Computed values

PtBaSb (space group #187) / r²SCAN+rVV10 / volume: 29.3 Å³/atom
VBeLiO₄ (space group #24) / r²SCAN+U / calculated density: 3.16 g/cc / decomposition energy (negative if stable): 43 meV/atom
FeMg₃Ge₂ (space group #65) / PBE / calculated density: 3.76 g/cc / decomposition energy (negative if stable): 197 meV/atom / E_coh: 2.85 eV/atom / DOS at E_F: 0.36 per eV per atom
Ba3BeZr6Cl18 (space group R-3c) / HSE06 / theoretical electronic band gap: 1.69 eV
FeAs₃O₆ (space group #161) / r²SCAN+U / ΔH_f: -1.29 eV/atom
VRaHO₂ (space group #63) / r²SCAN+U+rVV10 / calculated density: 7.21 g/cc / decomposition energy (negative if stable): -40 meV/atom
Al₃InO₆ (space group #8) / r2SCAN / calculated density: 4.60 g/cc / decomposition energy (negative if stable): 76 meV/atom / E_coh: 5.89 eV/atom
SrN₆ (space group #15) / r2SCAN / calculated density: 2.76 g/cc / decomposition energy (negative if stable): 90 meV/atom / E_coh: 4.55 eV/atom; vs measured: SrN6 (Fddd): density 2.73 g/cm³
PtRuMn₂ (space group #139) / r2SCAN / shear modulus of elasticity: 117 GPa / Young modulus: 289 GPa
Re₃KO₂N₄ (space group #8) / r²SCAN+rVV10 / ΔH_f: -0.76 eV/atom
ZnHgBa (space group #194), spin-unpolarized / r2SCAN / volume: 30.2 Å³/atom
ZrCs₂F₆ (space group #186) / r2SCAN / electronic part of the relative permittivity at the r²SCAN level: 2.18
RbAuCl4 (space group C2/c) / PBE / ΔH_f: -0.99 eV/atom; vs measured: formation enthalpy -614 kJ/mol, or -1.06 eV/atom (isoperibol solution calorimetry)
NiB (space group #198) / r2SCAN / calculated density: 7.25 g/cc / E_coh: 5.46 eV/atom / DOS at E_F: 0.222 per eV per atom; vs measured: NiB (CrB type, Cmcm): density 7.13 g/cm³
LaTeCl (space group #62) / PBE / theoretical smallest valence-to-conduction band separation at the same k-point: 0.89 eV
NbTiCl₆ (space group #43) / PBE / ΔH_f: -1.43 eV/atom